First-principles data

Calculations on cubic K2SnBr6 in Fm-3m with HSE06 yield a theoretical bandgap of 1.98 eV.
With DD-r2SCANH, we obtain for orthorhombic AlSiO2(PO4) in I222, orthorhombic a theoretical bandgap of 10.77 eV.
With r2SCAN+U, we obtain for triclinic Mn2RhTiO6 in P1, triclinic a theoretical bandgap of 0.53 eV.
Calculations on orthorhombic Rb2LiLuSb2 in Ibam, orthorhombic with HSE06 yield a theoretical bandgap of 1.72 eV.
Calculations on rhombohedral KZn2(BO3)Br2 in R32, rhombohedral with HSE06 yield a theoretical bandgap of 5.41 eV. When it is measured, the optical gap is 6.01 eV (UV absorption edge).
Calculations on monoclinic LaZrI6 in P2/m, monoclinic with HSE06 yield a theoretical bandgap of 0.92 eV.
With r2SCAN+rVV10, we obtain for foordite (SnNb2O6) a theoretical bandgap of 1.88 eV. In experiments on it, the band gap is 2.4 eV.
Calculations on monoclinic K3Ag2Au7Se6 in C2/m, monoclinic with HSE06 yield a theoretical bandgap of 2.44 eV.
With r²SCAN, we obtain for tetragonal LiMnO2 in I-42d, tetragonal a theoretical bandgap of 0.59 eV.
Calculations on tetragonal ZnFe2Se4 in I-42m, tetragonal with r²SCAN yield a theoretical bandgap of 0.88 eV.
Calculations on tetragonal HfSiTe in P4/nmm, tetragonal with HSE06+D3 yield a theoretical bandgap of 0.00 eV.
With HSE06, we obtain for NaLiSiF6 in P321 a theoretical bandgap of 10.30 eV.
Calculations on calcite-type CrBO3 with HSE06 yield a theoretical bandgap of 4.52 eV.
With PBE0, we obtain for tetragonal SrCrO2 in P4/mmm, tetragonal a theoretical bandgap of 2.71 eV.
Calculations on orthorhombic Ba5O3I4 in Imm2, orthorhombic with DD-r2SCANH with spin-orbit coupling yield a theoretical bandgap of 4.71 eV.
With HSE06, we obtain for monoclinic ordered HoOBr0.6Cl0.4 in C2/m, monoclinic (remark: 4f levels left out) a theoretical bandgap of 5.22 eV.